{"formula": "LaNiRuB2", "sg": "I-4m2, tetragonal", "xc": "r²SCAN", "formation enthalpy [eV per atom]": -0.5}
{"formula": "Ag6MgS4", "sg": "P42/nmc", "xc": "r2SCAN+rVV10", "atomic volume [Å³/atom]": 21}
{"formula": "ordered Cd0.2Zn0.8Se", "sg": "R3m, rhombohedral", "xc": "r2SCAN+rVV10", "mass density [g/cm^3]": 5.42, "formation energy ΔE_cp relative to the most competing phases [meV/atom]": 16, "E_coh [eV per atom]": 2.95}
{"formula": "NaAlP2S6", "sg": "Fdd2, orthorhombic", "xc": "r²SCAN", "atomic volume [Å³/atom]": 24}
{"formula": "BiMg2VO6", "sg": "Pnma, orthorhombic", "xc": "r²SCAN", "mass density [g/cm^3]": 5.10, "formation energy ΔE_cp relative to the most competing phases [meV/atom]": 5, "E_coh [eV per atom]": 5.21, "expt.": "BiMg2VO6 (Cmcm): density = 5.093 g/cm³ (single crystal, calculated from X-ray cell, single-crystal X-ray diffraction)"}
{"formula": "ZrZnGa2(111) slab", "sg": "P4/mmm, tetragonal", "xc": "RPBE", "remark": "on (111), next to Ga, Zn and Zr", "RPBE dissociative adsorption energy of H2 (adjacent fragments) [eV]": -0.14}
{"formula": "TcCo5Ga2", "sg": "I4/mmm, tetragonal", "xc": "r²SCAN", "elongation of the equilibrium morphology": 1.032, "flatness of the Wulff construction": 1, "percentage area of the main crystallographic form in the equilibrium habit [%]": 40, "area-weighted mean surface energy from the Wulff construction [J/m^2]": 1.98, "formation energy ΔE_f for a 5 nm crystallite [eV per atom]": 0.170, "sphericity of the Wulff shape": 0.93}
{"formula": "NpGa4", "sg": "Imma, orthorhombic", "xc": "r²SCAN", "atomic volume [Å³/atom]": 19}
{"formula": "Ag2MgGeSe4", "sg": "I-4, tetragonal", "xc": "HSE06", "theoretical E_g (direct) [eV]": 1.60, "mass density [g/cm^3]": 5.01, "formation energy ΔE_cp relative to the most competing phases [meV/atom]": -5}
{"formula": "MgHf2", "sg": "I4/mmm, tetragonal", "xc": "r²SCAN", "bulk modulus [GPa]": 72}
{"formula": "LiBiO3 (lithium bismuthate)", "sg": "Pccn, orthorhombic", "xc": "r²SCAN", "atomic volume [Å³/atom]": 12}
{"formula": "SbXe8I7F56", "sg": "I4, tetragonal", "xc": "r2SCAN+rVV10", "formation enthalpy [eV per atom]": -1.5}
{"formula": "TlPaO3", "sg": "Pm-3m, cubic", "xc": "HSE06", "formation enthalpy [eV per atom]": -2.8}
{"formula": "LiCa7V8O16", "sg": "C2/m, monoclinic", "xc": "r²SCAN", "largest local moment [μB]": 2.10, "magnetization [T]": 0.00, "Fermi-level spin polarization magnitude [%]": 0.00, "energy gain of the FM state over the most stable alternative spin configuration [meV per magnetic atom]": -160}
{"formula": "Hf(CN2)2 (hafnium carbodiimide)", "sg": "Pbcn, orthorhombic", "case": "Y-on-Hf substitution (Y_Hf)", "xc": "the study of a defect (r2SCAN, along one configuration coordinate)", "full width at half maximum of the defect emission at 300 K [eV]": 0.55, "Huang-Rhys factor of the defect": 10.1}
{"formula": "YGeSi", "sg": "Cmcm", "xc": "r²SCAN", "mean energy for a set of vacant lattice sites [eV]": 1.78}
{"formula": "Gd3FeO6(221) slab", "sg": "Cmc2_1, orthorhombic", "xc": "r²SCAN", "remark": "may be polar", "surface energy per unit area [J/m^2]": 1.1}
{"formula": "KSrNb2O6", "sg": "P4/mmm, tetragonal", "xc": "r²SCAN", "bulk modulus [GPa]": 194}
{"formula": "MnCo5Al6", "sg": "P4/mmm, tetragonal", "xc": "r²SCAN", "area-weighted mean surface energy from the Wulff construction [J/m^2]": 2.157, "percentage area of the main crystallographic form in the equilibrium habit [%]": 34, "flatness of the Wulff construction": 1.19, "elongation of the equilibrium morphology": 1, "sphericity of the Wulff shape": 0.92, "formation energy ΔE_f for a 5 nm crystallite [eV per atom]": -0.288}
{"formula": "HfZr2Ni4Sb4", "sg": "I-42m", "case": "(101) surface, slab: large", "xc": "the study of adsorption in HSE06 (starting from r2SCAN's structures)", "C adsorption energy (HSE06) [eV]": 2.41}
{"formula": "NbGaSi", "sg": "Cmcm, orthorhombic", "xc": "r²SCAN", "shear modulus [GPa]": 113, "Young's modulus of elasticity [GPa]": 273}
{"formula": "Sn3SbSe6", "sg": "P21/m", "case": "(10-2) surface", "xc": "r2SCAN+rVV10", "surface energy per unit area [J/m^2]": 0.2}
{"formula": "TlSrAsO4", "sg": "P2_12_12_1, orthorhombic", "xc": "an estimate of Ce³⁺'s light (PBEsol ΔSCF and a learned potential's force constants, scaled to measurement)", "est. Ce(III) 5d-to-4f transition energy in emission [eV]": 3.31}
{"formula": "CaEu4O5", "sg": "I4/m, tetragonal", "xc": "r²SCAN", "remark": "98% if the elements aren't told apart", "percentage area of the main crystallographic form in the equilibrium habit [%]": 66}
{"formula": "Tm2O2S", "sg": "P-3m1", "xc": "HSE06", "mass density [g/cm^3]": 8.61, "formation energy ΔE_cp relative to the most competing phases [meV/atom]": -96, "expt.": "density = 8.59 g/cm³ (X-ray)"}
{"formula": "Ba3Bi2MgO9(01-12) slab", "sg": "P-3m1, trigonal", "xc": "r2SCAN+rVV10", "IP [eV]": 5.7}
{"formula": "Mg8Hg3MoS12", "sg": "P1, triclinic", "xc": "r²SCAN", "mass density [g/cm^3]": 3.78, "formation energy ΔE_cp relative to the most competing phases [meV/atom]": 182, "E_coh [eV per atom]": 3.44}
{"formula": "Sc4In2O9", "sg": "P-3c1, trigonal", "case": "interstitial Fe atom (Fe_i)", "xc": "r²SCAN", "Fe–host binding energy for a single guest atom [eV]": -4.48, "volume occupied by a single inserted Fe atom [Å^3]": 8.5, "change in total magnetization of the cell upon insertion of one Fe atom [μB]": 2}
{"formula": "Sc4AsTe3", "sg": "Cmmm, orthorhombic", "xc": "r²SCAN", "theoretical bandgap [eV]": 0.0}
{"formula": "Pb3ZrTi2O9", "sg": "Pmm2, orthorhombic", "xc": "r²SCAN", "mass density [g/cm^3]": 7.76, "formation energy ΔE_cp relative to the most competing phases [meV/atom]": 22, "E_coh [eV per atom]": 5.84}
{"formula": "Hf3PSe3", "sg": "I4_132, cubic", "xc": "r2SCAN+rVV10", "net magnetization [Bohr magnetons per atom]": 0.0}
{"formula": "Pr2NBr2Cl", "sg": "Ibam, orthorhombic", "xc": "r2SCAN+rVV10", "formation enthalpy [eV per atom]": -2.2}